Computed values

r2SCAN predicts that tetragonal Sr2CuN2 (#139) has a N(E) within ~0.2 eV of EF of 0.768 states/eV per atom, a direction-averaged ωp of 2.535 eV, a ħω_p,ab of 2.802 eV, a c-axis Drude plasma frequency of 1.889 eV, a directionally averaged resistivity–mean free path product of 19.36 10⁻¹⁶ Ω m² and a product of resistivity and electron mean free path in the ab plane of 16.84 10⁻¹⁶ Ω m².
LDA gives trigonal VSn2S5Se (#156) (cell parameters taken from ZrSn2S5Se) a total magnetic moment per atom of 0.11 Bohr magnetons per atom.
MACE-MPA-0 (machine-learned potential) gives trigonal Na2CdSTe (#156) (sheared by +1.12% between the [1-100] and [0001] axes) a strain energy Es of 0.116 meV per atom and a shear stress of 0.121 GPa.
SevenNet-0 (machine-learned potential) gives tetragonal Mg3BN3 (#123) a lowest zone-center optical phonon frequency (negative if imaginary) of 130.1 1/cm.
PBEsol gives In2TeS4 (I4/m) a G_VRH of 14.64 GPa, a polycrystalline Young's modulus (Hill) of 35.44 GPa, a C11 of 46.14 GPa, a C12 of -4.72 GPa, a C13 of 7.53 GPa and a C33 of 84.71 GPa.
r2SCAN gives orthorhombic TaWV2P4 (#42) an electron-phonon mass enhancement parameter λ of 0.242 and an electron mean free path at 300 K of 8.278 nm.
TPSS gives RuPdCuGa (Pmmm) an atomic volume of 13.4 A^3/atom.
HSE06 gives Rh2CuAl3 (Cmmm) (remark: without LO-TO splitting) a highest optical phonon frequency at Γ of 347 1/cm.
PBEsol gives tetragonal Ir2PtNi (#119) a lowest zone-center optical phonon frequency (negative if imaginary) of 142.7 1/cm.
r2SCAN+D4 gives LiLaTe2 (R-3m) a ΔEf of -1.60 eV atom⁻¹.
MACE-MPA-0 (machine-learned potential) predicts that cubic TaPt3 (#221) (remark: without LO-TO splitting) has a highest optical phonon frequency at Γ of 157 1/cm.
MACE-MPA-0 (machine-learned potential) gives cubic AuNi (#221) (remark: without LO-TO splitting) a highest optical phonon frequency at Γ of 167 1/cm.
r2SCAN gives tetragonal WP (#109) a ΔEf of -0.38 eV atom⁻¹.
SCAN+rVV10 gives rhombohedral ordered Sn0.5Ge1.5O3 (#146) an atomic volume of 14.1 A^3/atom.
HSE06 predicts that tetragonal ZnGaAlS4 (#82) has an atomic volume of 21.2 A^3/atom.
PBEsol gives monoclinic LuNbO4 (#13) an ε(0) of 18.4. Measurements on LuNbO4 (C2/c) find a static permittivity of 17.4 (ceramic, microwave frequency (GHz)).
r2SCAN gives tetragonal ZrMoIr6 (#123) a 300 K lattice-scattering resistivity in the basal plane of 9.738 μΩ cm, a phonon-induced electrical resistivity in the c direction at 300 K of 9.679 μΩ cm, an electron-phonon mass enhancement parameter λ of 0.248 and an electron mean free path at 300 K of 16.14 nm.
PET-MAD-S 1.6 (machine-learned potential) predicts that cubic ordered Ba0.75Sr0.25Cl2 (#221) has a bulk modulus K of 34 GPa.
PBEsol gives tetragonal YAgSe2 (#113) a hole eff. mass (directional harmonic avg.) of 0.495 m_0, a G_VRH of 28.51 GPa, a polycrystalline Young's modulus (Hill) of 73.47 GPa, a C11 of 92.41 GPa, a C12 of 43.04 GPa and a C13 of 43.91 GPa.
r2SCAN gives orthorhombic CsCN (#59) a ΔEf of -0.41 eV atom⁻¹. Experimentally, CsCN (Pm-3m) has a formation enthalpy of -27 kcal/mol, or -0.39 eV/atom (298 K).
PET-OMat-S (machine-learned potential) predicts that Si3GeSn2 (P3m1) (remark: without LO-TO splitting) has a highest optical phonon frequency at Γ of 443 1/cm.
HSE06 gives monoclinic BaTiO3 (#11) a computed bandgap energy of 5.59 eV. Experiment gives BaTiO3 (P4mm) a band gap of 3.3 eV (n-type).
PBEsol predicts that elpasolite Rb2KGaF6 (Fm-3m) has a ΔEf of -2.83 eV atom⁻¹.
MACE-MPA-0 (machine-learned potential) gives tetragonal HfZrTa2Ge2 (#107) (uniaxial strain ε = -0.5% along [110]) a lowest zone-center optical phonon frequency (negative if imaginary) of 84.96 1/cm.
vdW-DF-cx gives orthorhombic Ta2CoP (#38) a computed bandgap energy of 0.00 eV.
r2SCAN+rVV10 predicts that cubic Ru2AlSi (#225) (uniaxial strain ε = +0.5% along [110]) has a N(E) within ~0.2 eV of EF of 0.392 states/eV per atom and an average Fermi velocity of 6.646 10⁵ m/s.
r2SCAN predicts that cubic K2CaMgF6 (#225) (cell parameters taken from Rb2CaMgF6) (remark: without LO-TO splitting) has a highest optical phonon frequency at Γ of 481 1/cm.
HSE06 gives LuCu2 (Fd-3m) a computed bandgap energy of 0.00 eV. Measurements on LuCu2 (Imma) find a band gap of 0 eV (a metal, no gap).
HSE06+D3(BJ) gives triclinic ZrMo3S4Se2Te2 (#1) (remark: doubtful: it includes the strain energy of another functional's geometry) a ΔEf of -0.84 eV atom⁻¹.
HSE06 gives RbPBr6 (C2/m) (+3% biaxial strain in the (001) plane, other dimensions held) (remark: without LO-TO splitting) a highest optical phonon frequency at Γ of 373 1/cm.
PET-OMat-S (machine-learned potential) predicts that tetragonal Mg2Pd (#139) (cell parameters taken from Ti2Pd) has a lowest zone-center optical phonon frequency (negative if imaginary) of 206.9 1/cm.
PET-OMAD-S (machine-learned potential) predicts that rhombohedral CaTiN2 (#166) has an atomic volume of 11.3 A^3/atom. Measurements on CaTiN2 (Pmmn) find a volume of 13.41 Å³/atom (293 K, diffraction).